First-principles data

According to revPBE, GaN (P-6m2) has a total DOS at the Fermi energy of 0.261 states/eV per atom and a ⟨vF⟩ of 5.058 10⁵ m/s.
At the LDA level, monoclinic Ag3CuPd2Sn2 (Pm, No. 6) shows a density of states within about 0.2 eV of the Fermi energy of 0.362 states/eV per atom.
At the LDA level, ScAlTe3 (P3m1) shows a volume of 29.9 Å³ per atom.
At the WC level, tetragonal Sr2MnFeO6 (P4/mmm, No. 123) (sheared by +2.25% between the [110] and [001] axes) shows a calculated Eg of 0.00 eV.
At the PBEsol level, monoclinic ordered Ge0.25Si0.75O2 (C2, No. 5) ([010] axis strained uniaxially by +1.2%) shows a volume of 15.0 Å³ per atom.
According to rev-vdW-DF2, orthorhombic Ga2B2N3As (Pmm2, No. 25) (pressure: 2 GPa) has a lattice parameter a of 3.075 angstrom, a b-axis lattice constant of 6.415 angstrom, a unit-cell parameter c of 5.395 angstrom, a calculated density of 4.338 g/cm³, a mean nearest-neighbor separation of 1.714 angstrom and a minimum first-shell coordination distance d_min of N of 1.479 angstrom.
According to PBEsol, Ir3AuAlB7 (Pm) has an E_form of 0.05 eV/atom.
At the PBEsol level, cubic GeZrO3 (Pm-3m, No. 221) shows a volume of 13.7 Å³ per atom.
At the PBE level, Cu3TeS3Cl (R3m) (+1.6% biaxial strain in the (0001) plane, other dimensions held) (remark: without LO-TO splitting) shows a highest optical phonon frequency at Γ of 320 cm^-1. When unstrained Cu3TeS3Cl (R3m) is measured, the highest zone-centre phonon is 359 cm⁻¹ (powder, Raman).
At the PW91 level, a 2D form of PtTe2 shows a conduction band minimum below the vacuum level of 3.98 eV.
At the PBE level, rhombohedral CuScF4 (R-3m, No. 166) (remark: doubtful) shows a hole effective mass (harmonic mean over directions) of 5.087 m_e.
At the SevenNet-l3i5 (machine-learned potential) level, orthorhombic RuNbO4 (Cmmm, No. 65) shows a bulk elastic modulus of 239 GPa.
At the r2SCAN level, tetragonal TiGeO4 (P-4m2, No. 115) shows a calculated Eg of 2.47 eV.
At the PBEsol level, LiAuTe (Cmcm) (remark: without LO-TO splitting) shows a highest optical phonon frequency at Γ of 249 cm^-1.
At the PBE+SOC level, cubic ordered Ta0.5Nb0.5W (F-43m, No. 216) shows a volume of 16.9 Å³ per atom.
At the revPBE+D3(BJ) level, monoclinic ordered In0.5Al0.5As0.5Sb0.5 (Pm, No. 6) shows a lowest q = 0 optical phonon frequency ν_opt (minus sign if imaginary) of 48.72 cm^-1.